Benchmark for CaHPO3·H2O (P21/c)

Volume. Calculations give 10.36 Å³/atom with r2SCAN+rVV10. Experiment gives 10.77 Å³/atom (diffraction).